{"formula": "Cs2HfF4Br2", "sg": "C2/m", "xc": "r2SCAN", "theoretical VBM–CBM gap [eV]": 5.59}
{"formula": "RbK2Cu3Bi2", "sg": "R-3m", "xc": "PBEsol", "theoretical VBM–CBM gap [eV]": 0.99}
{"formula": "B11 TiAu", "sg": "P4/nmm", "case": "-2% (001) biaxial strain", "xc": "PET-OMat-S (machine-learned potential)", "cell volume per atom [Å³ per atom]": 16.8, "measured": "unstrained TiAu (Pm-3m): volume 17.23 Å³/atom (diffraction)"}
{"formula": "AuBF5", "sg": "P4/n", "xc": "r2SCAN-L", "remark": "doubtful: it includes the strain energy of another functional's geometry", "ΔHf [eV/atom]": -1.98}
{"formula": "La2SSe2", "sg": "C2/m", "xc": "AM05", "electron band mass [m0]": 0.57}
{"formula": "Bi2SbS2", "sg": "C2/m", "xc": "HSE06", "length of lattice vector a [Å]": 11.63, "cell length b [Å]": 4.177, "lattice constant c [Å]": 12.90, "D_calc [g/cm3]": 6.994, "average nearest-neighbor distance [Å]": 2.621, "lattice angle β of the conventional cell [°]": 113.7}
{"formula": "V2MoSe6", "sg": "P1", "case": "P1 ordered phase", "xc": "HSEsol", "remark": "doubtful: it includes the strain energy of another functional's geometry", "total energy with respect to the C2/m-ordered phase [meV/atom]": 7.311}
{"formula": "Zr3S4SeTe", "sg": "P3m1", "xc": "PBEsol", "near-Fermi-level density of states (DOS, window half-width ≈ 0.2 eV) [states/eV per atom]": 0.205}
{"formula": "La3SnO2", "sg": "I4/mmm", "xc": "SOGGA11", "near-Fermi-level density of states (DOS, window half-width ≈ 0.2 eV) [states/eV per atom]": 0.318}
{"formula": "Cu3IrIn8", "sg": "Pm-3m", "case": "at 4.5 GPa", "xc": "r2SCAN+SOC", "cell volume per atom [Å³ per atom]": 19.9}
{"formula": "1T-hafnium ditelluride", "case": "-1.2% (0001) biaxial strain", "xc": "r2SCAN+D3(BJ)", "near-Fermi-level density of states (DOS, window half-width ≈ 0.2 eV) [states/eV per atom]": 0.203, "Fermi velocity averaged over the Fermi surface [10⁵ m/s]": 4.231, "energy relative to the unstrained structure [meV/atom]": 2.605, "direction-averaged in-plane stress σip (positive for tension) [GPa]": -1.184}
{"formula": "BaCe2O4", "sg": "Cmcm", "xc": "PBEsol", "D_calc [g/cm3]": 6.830, "average nearest-neighbor distance [Å]": 2.357, "length of lattice vector a [Å]": 3.526, "cell length b [Å]": 11.66, "lattice constant c [Å]": 11.39, "Ce-site bond length averaged over the 6 nearest neighbours [Å]": 2.378}
{"formula": "In2AlP2As", "sg": "P3m1", "case": "+0.8% (0001) biaxial strain", "xc": "PBEsol", "theoretical VBM–CBM gap [eV]": 0.54}
{"formula": "PbMn6Te7", "sg": "R3m", "xc": "PET-OMat-S (machine-learned potential)", "cell volume per atom [Å³ per atom]": 34.2}
{"formula": "CsRbH2", "sg": "P4/mmm", "case": "-2.4% (110) biaxial strain", "xc": "HSE06@PBE", "theoretical VBM–CBM gap [eV]": 3.62}
{"formula": "Na3Mn2BiO6", "sg": "C2", "xc": "EV93", "electron band mass [m0]": 1.95}